First-principles data

Ru3CoCu6Al2 (Cm), +1.5% uniaxial strain along [010] / PBEsol / lattice constant a: 13.39 Å / lattice constant b: 4.027 Å / lattice constant c: 6.108 Å / density: 9.005 g/cm³ / mean distance to the nearest neighbour: 2.461 Å / shortest distance from Cu to its first shell of neighbours: 2.421 Å
Hf2NbS5Te (Cm, no. 8), -1% uniaxial strain along [100] / r2SCAN+D3(BJ) / lattice constant a: 18.46 Å / lattice constant b: 3.576 Å / lattice constant c: 6.154 Å / density: 6.030 g/cm³ / mean distance to the nearest neighbour: 2.531 Å / shortest distance from S to its first shell of neighbours: 2.482 Å
Zr2WSi2 (P4/mbm, no. 127), +1.6% biaxial strain in the (001) plane / r2SCAN / lattice constant a: 6.805 Å / lattice constant c: 3.744 Å / density: 8.093 g/cm³ / mean distance to the nearest neighbour: 2.585 Å / shortest distance from Si to its first shell of neighbours: 2.453 Å / longest distance from Si to its first shell of neighbours: 2.799 Å
Li2CoCrO4 (C2/m, no. 12), +0.5% uniaxial strain along [001] / PBEsol / lattice constant a: 9.567 Å / lattice constant b: 2.823 Å / lattice constant c: 4.938 Å / density: 4.771 g/cm³ / mean distance to the nearest neighbour: 1.961 Å / shortest distance from O to its first shell of neighbours: 1.922 Å
B6NP4As (P3m1, no. 156), at 10 GPa / HSE06 / lattice constant a: 3.074 Å / lattice constant c: 15.28 Å / density: 3.687 g/cm³ / mean distance to the nearest neighbour: 1.844 Å / shortest distance from N to its first shell of neighbours: 1.582 Å / longest distance from N to its first shell of neighbours: 1.582 Å
ZnSnBi2 (Pmmn, no. 59), +2% uniaxial strain along [001] / r2SCAN / lattice constant a: 3.366 Å / lattice constant b: 6.072 Å / lattice constant c: 10.80 Å / density: 9.054 g/cm³ / mean distance to the nearest neighbour: 3.021 Å / shortest distance from Zn to its first shell of neighbours: 2.995 Å
Cs4AuH3 (Fmmm, no. 69) / PBEsol / lattice constant a: 9.352 Å / lattice constant b: 13.03 Å / lattice constant c: 18.27 Å / density: 4.365 g/cm³ / mean distance to the nearest neighbour: 3.182 Å
Sr6Ca6SnSi5 (P-6, no. 174), +1.5% biaxial strain in the (0001) plane / r2SCAN / lattice constant a: 8.272 Å / lattice constant c: 9.678 Å / density: 2.969 g/cm³ / mean distance to the nearest neighbour: 3.226 Å / shortest distance from Sn to its first shell of neighbours: 3.231 Å / longest distance from Sn to its first shell of neighbours: 3.509 Å
Hf2MoIn (P4/mmm, no. 123) / r2SCAN / lattice constant a: 3.447 Å / lattice constant c: 6.697 Å / density: 11.85 g/cm³ / mean distance to the nearest neighbour: 2.911 Å
N (Immm, no. 71), at 1.5 GPa / HSE06+D3 / lattice constant a: 3.424 Å / lattice constant b: 4.418 Å / lattice constant c: 4.610 Å / density: 1.334 g/cm³ / mean distance to the nearest neighbour: 1.102 Å / shortest distance from N to its first shell of neighbours: 1.102 Å; vs measured: N (solid) at ambient pressure: density 1.03 g/cm³ (frozen solid)
B3N2As (R32, no. 155) / r2SCAN+rVV10 / lattice constant a: 4.415 Å / lattice constant c: 28.29 Å / density: 2.824 g/cm³ / mean distance to the nearest neighbour: 1.547 Å
In2Ga2PSb3 (P3m1, no. 156), at 2 GPa / r2SCAN / lattice constant a: 4.303 Å / lattice constant c: 14.32 Å / density: 5.534 g/cm³ / mean distance to the nearest neighbour: 2.621 Å / shortest distance from Ga to its first shell of neighbours: 2.559 Å / longest distance from Ga to its first shell of neighbours: 2.650 Å
SrSnO3 (Imma, no. 74), at 2.5 GPa / HSE06 / lattice constant a: 5.687 Å / lattice constant b: 8.007 Å / lattice constant c: 5.733 Å / density: 6.470 g/cm³ / mean distance to the nearest neighbour: 2.133 Å / shortest distance from O to its first shell of neighbours: 2.045 Å; vs measured: SrSnO3 (perovskite, Pnma) at ambient pressure: density 6.434 g/cm³ (from unit-cell volume)
Cs3Tl2GaO6 (C2/m, no. 12), +1.5% biaxial strain in the (010) plane / HSE06 / lattice constant a: 6.007 Å / lattice constant b: 10.13 Å / lattice constant c: 7.049 Å / density: 7.853 g/cm³ / mean distance to the nearest neighbour: 2.356 Å / shortest distance from Cs to its first shell of neighbours: 2.970 Å
C10H12N2O8S2 (P-1), -2% biaxial strain in the (001) plane / HSE06+D3 / lattice constant a: 6.601 Å / lattice constant b: 6.898 Å / lattice constant c: 8.041 Å / density: 1.703 g/cm³ / mean distance to the nearest neighbour: 1.179 Å / shortest distance from H to its first shell of neighbours: 1.036 Å
ZrPd8 (I4/mmm, no. 139), at 4 GPa / r2SCAN / lattice constant a: 8.327 Å / lattice constant c: 3.933 Å / density: 11.48 g/cm³ / mean distance to the nearest neighbour: 2.772 Å / shortest distance from Pd to its first shell of neighbours: 2.770 Å / longest distance from Pd to its first shell of neighbours: 2.787 Å
PtCoNi (P3m1, no. 156) / r2SCAN / lattice constant a: 2.630 Å / lattice constant c: 12.60 Å / density: 13.76 g/cm³ / mean distance to the nearest neighbour: 2.501 Å
YB6 (Pm-3m, no. 221), +3% uniaxial strain along [111] / r2SCAN / lattice constant a: 4.099 Å / density: 3.712 g/cm³ / mean distance to the nearest neighbour: 1.823 Å / shortest distance from B to its first shell of neighbours: 1.632 Å / longest distance from B to its first shell of neighbours: 1.747 Å / mean transverse strain: -1.200 %; vs measured: unstrained YB6 (CaB6 type, Pm-3m): density 3.67 g/cm³; unstrained YB6 (Pm-3m): a = 4.1 Å (single crystal, X-ray diffraction)
Al5Ga3P4As4 (Cm, no. 8) / r2SCAN / lattice constant a: 13.64 Å / lattice constant b: 7.874 Å / lattice constant c: 8.013 Å / density: 3.598 g/cm³ / mean distance to the nearest neighbour: 2.365 Å / β of the conventional cell: 124.6 °
WOCl2 (C2/m, no. 12), at 3 GPa / r2SCAN+rVV10 / lattice constant a: 12.18 Å / lattice constant b: 3.774 Å / lattice constant c: 6.373 Å / density: 6.376 g/cm³ / mean distance to the nearest neighbour: 2.154 Å / shortest distance from W to its first shell of neighbours: 1.889 Å; vs measured: WOCl2 (monoclinic) at ambient pressure: density 5.92 g/cm³
Hf2V6SiGe3 (C2, no. 5) / PBEsol / lattice constant a: 8.559 Å / lattice constant b: 8.196 Å / lattice constant c: 5.104 Å / density: 8.428 g/cm³ / mean distance to the nearest neighbour: 2.524 Å / β of the conventional cell: 90.01 °
Y6WO12 (R-3, no. 148), -1% uniaxial strain along [0001] / HSE06 / lattice constant a: 9.769 Å / lattice constant c: 9.214 Å / density: 5.948 g/cm³ / mean distance to the nearest neighbour: 2.088 Å / shortest distance from Y to its first shell of neighbours: 2.181 Å / longest distance from Y to its first shell of neighbours: 2.697 Å; vs measured: unstrained Y6WO12 (Fm-3m): density 6000 kg/m³, or 6 g/cm³; unstrained Y6WO12 (R-3): a = 9.751, c = 9.309 Å (diffraction)
C6H2B2Cl2O4 (P-1) / HSE06+D3 / lattice constant a: 4.496 Å / lattice constant b: 6.798 Å / lattice constant c: 7.662 Å / density: 1.771 g/cm³ / mean distance to the nearest neighbour: 1.345 Å / shortest distance from C to its first shell of neighbours: 1.079 Å; vs measured: a = 4.411, b = 6.761, c = 7.515 Å (100 K, diffraction, on the paper's own axes)
MnC18N5H16O4 (P-1, no. 2), +1.5% uniaxial strain along [001] / r2SCAN+rVV10 / lattice constant a: 6.172 Å / lattice constant b: 6.489 Å / lattice constant c: 11.92 Å / density: 1.684 g/cm³ / mean distance to the nearest neighbour: 1.175 Å / shortest distance from O to its first shell of neighbours: 1.310 Å